First-principles data

Task: estimate the hybrid DFT (HSE06) result for InSnCrCl6 (P3) (remark: doubtful).
Answer: hole eff. mass (directional harmonic avg.) 2.389 m_0

Q: What does DFT (LDA) give for Si₂H₇N₃O₂ (P1̄, #2)?
A: The electron band mass is 2.96 m_0.

Q: What does DFT-PBEsol give for NbLi₂F₆ (P3̄1m, #162)?
A: The atomic volume is 11 Å³ per atom.
In the lab, NbLi2F6 (P-31m) shows a volume of 10.95 Å³/atom (diffraction).

Task: estimate the PET-OMat-S (machine-learned potential) result for InCs₂Cl₅ (P4/mmm, #123) (uniaxially strained by -0.5% along [100]).
Answer: strain-induced change in total energy 0.049 meV per atom and tension-positive uniaxial stress -0.082 GPa

Q: What does PET-OMat-S (machine-learned potential) give for BiAuCa (P4/nmm, #129)?
A: The atomic volume is 28 Å³ per atom.
Measurements on BiAuCa (F-43m) find a volume of 26.80 Å³/atom (diffraction).

Task: estimate the DFT (r2SCAN) result for NbV2W9 (Immm).
Answer: atomic volume 16 Å³ per atom

Task: estimate the OFR2 result for WMo (Fd-3m).
Answer: atomic volume 16 Å³ per atom

Q: What does SG4 give for Cd₃Ru₂Y (P6/mmm, #191) (pressure: 20 GPa)?
A: The density of electronic states g(E) within roughly 0.2 eV on either side of the Fermi level is 0.834 states/eV per atom.

Task: estimate the BEEF-vdW result for SnMgCu₄ (C2/m, #12) (at the lattice parameters of Cu₄ZnSn).
Answer: theoretical band gap 0.0 eV

Q: What does DFT (LDA) give for VZrS₂Se₂ (P3̄m1, #164) ((0001) plane strained biaxially by +2%) (remark: doubtful: the average over energy may be far from the value at the Fermi level itself, and can even change the other way)?
A: The density of electronic states g(E) within roughly 0.2 eV on either side of the Fermi level is 0.392 states/eV per atom.

Task: estimate the DFT (r2SCAN) result for B2CS (I-42d).
Answer: theoretical band gap 1.6 eV

Task: estimate the DFT (r2SCAN) result for WMg₂N₃ (C2/c, #15).
Answer: density of electronic states g(E) within roughly 0.4 eV on either side of the Fermi level 0.132 states/eV per atom